DFT results

We ran r²SCAN on P replacing Se (P_Se) in Zn3Cd3S4Se2 (#115) (substituted fraction x = 1/4) and found that its cell length a is 3.979 Å, its c lattice constant is 17.55 Å, its doped-site bond distance d_avg, averaged over the 4 nearest neighbours is 2.434 Å and its change in average atomic volume is -1.022 %. We ran v2-sregTM on the (110) surface of PtGaGe (F-43m) (8.4 Å film) and found that its work function is 4.82 eV. We ran PET-OMAD-S (machine-learned potential) on Cu4Pt3 (#12) and found that its cell volume per atom is 13.0 Å^3/atom. When Fe2ThSi2 (100) (#139) (thickness t = 4.0 Å) is calculated with r²SCAN (remark: doubtful: it includes the strain energy of another functional's geometry), the surface energy per unit area is 1.99 J/m2. We ran MS1 on Co2Ni3Si10 (I4/mmm) and found that its DOS within ~0.4 eV of E_F is 0.162 states/eV per atom. When Au replacing Ag (Au_Ag) (site 2 of 2) in Ag2LiSbSe4 (#82) (substituted fraction x = 1/8) is calculated with GW (G₀W₀@HSE06) (remark: doubtful), the calculated largest E_g near the Fermi energy is 1.058 eV. We ran HSE on AgNi2Zr2 (#127) and found that its DOS within ~0.4 eV of E_F is 0.505 states/eV per atom. In experiments on Mn3N2 (I4/mmm), the ordered moment is 3.4 μB (for Mn, 11 K, neutron powder diffraction). We ran HSE on Mn3N2 (I4/mmm) (remark: not the ground state) and found that its highest spin moment of any atom is 3.129 Bohr magnetons. When MgHfRhGa (F-43m) is calculated with GGA-PBEsol (remark: doubtful: the k-mesh, or the interpolation on it, may be too coarse), the R at 589 nm is 41.94 %, the real part of the complex refractive index at 589 nm is 3.241 and the k at 589 nm is 2.084. When Ru3Rh2CoAl6 (Immm) is calculated with r²SCAN, the DOS within ~0.4 eV of E_F is 0.371 states/eV per atom. We ran r²SCAN-L on ordered Ta2.75Nb0.25Cr (#221) (remark: doubtful: it includes the strain energy of another functional's geometry) and found that its mixing enthalpy with respect to Fm-3m Nb3Cr and Fm-3m Ta3Cr is -6.421 meV per atom. We ran r²SCAN on Pt7V (100) (#139) (thickness t = 5.8 Å) and found that its mean nearest-neighbor separation is 2.693 Å, its z_max − z_min of the slab's atomic positions is 3.832 Å and its minimum distance between any two atoms is 2.661 Å. When ordered ScTe0.5Se0.5 (#123) is calculated with HSE, the DOS within ~0.4 eV of E_F is 0.538 states/eV per atom. We ran HSE on Nb2WMo (Fm-3m) and found that its DOS within ~0.2 eV of E_F is 0.506 states/eV per atom and its mean carrier speed at the Fermi energy is 9.099 10⁵ m/s. When LaMo6Se8 (R-3) is calculated with r²SCAN, the DOS within ~0.4 eV of E_F is 0.325 states/eV per atom. We ran r²SCAN on a neutral La vacancy in LaNiSiN (P4/nmm) (32-atom cell, from the pure elements) (remark: doubtful) and found that its formation energy is 4.81 eV. When a thin film exposing the (001) face of MgCaS2 (about 8 Å thick, orientation given in the ordered crystal's axes, with manganese in place of the outermost magnesium) is calculated with GGA-PBEsol, the valence band maximum below the vacuum level is 4.27 eV. We ran r²SCAN on ordered CuS0.5Te0.5 (110) (#122) (thickness t = 5.8 Å) and found that its DOS within ~0.2 eV of E_F is 0.663 states/eV per atom. We ran r²SCAN on the (100) surface of SrScP (P4/nmm) (22.9 Å film) and found that its DOS within ~0.2 eV of E_F is 0.753 states/eV per atom. When Bi2Mg2NaK (#99) is calculated with GGA-PBEsol, the bulk modulus B_0 is 23 GPa. When CrMn2Si (Fm-3m) is calculated with GGA-PBEsol, the cell length a is 5.535 Å, the ρ is 7.441 g cm⁻³, the mean nearest-neighbor separation is 2.397 Å and the minimum distance between any two atoms is 2.397 Å. When Ba replacing Sr (Ba_Sr) in monazite-type SrSeO4 (substituted fraction x = 1/4) is calculated with r²SCANh, the calculated largest E_g near the Fermi energy is 5.750 eV and the calculated E_LUMO − E_HOMO is 5.750 eV. In experiments on Ni (Fm-3m), the mean surface energy is 2.28 J/m² (solid-vapor surface). We ran r²SCAN on the (001) surface of Ni (Fm-3m) (12.1 Å film) (remark: doubtful: it includes the strain energy of another functional's geometry) and found that its surface energy per unit area is 2.54 J/m2. When IrTaO4 (#12) is calculated with r²SCAN+D3(BJ)-ATM, the cell volume per atom is 13.2 Å^3/atom. We ran optB88-vdW on HfTi2CN2 (#164) and found that its DOS within ~0.4 eV of E_F is 0.343 states/eV per atom. When CoTi2 (#140) is calculated with r²SCAN, the cell length a is 5.841 Å and the c lattice constant is 5.178 Å. We ran r²SCAN on Ta4BaLi3O12 (#204) and found that its cell length a is 7.721 Å. We ran GGA-PBEsol on the (100) surface of Pt2Al (Pnma) (5.4 Å film) (remark: doubtful: this method may have relaxed the cell to another structure than the given one) and found that its work function is 4.86 eV. When a neutral Ba vacancy (V_Ba) (site 2 of 2) in SnFe2Ba3O9 (#123) (30-atom supercell) is calculated with r²SCAN, the average outward relaxation of the first-neighbor shell around the defect is 0.014 Å and the maximum host-atom displacement Δr_max is 0.116 Å. When TiSiGe (#13) is calculated with LDA, the DOS within ~0.4 eV of E_F is 0.386 states/eV per atom. We ran r²SCAN on MoNiAu2 (P4mm) and found that its cell length a is 2.765 Å and its c lattice constant is 7.923 Å. When Ni replacing Ga (Ni_Ga) in GaHg2CuSe4 (#82) (substituted fraction x = 1/5) is calculated with GGA-PBEsol (remark: doubtful: the moment doesn't fit the electron count, so bands are partly filled on this k-mesh), the net μ_spin per cell is 1.956 Bohr magnetons and the highest spin moment of any atom is 0.864 Bohr magnetons.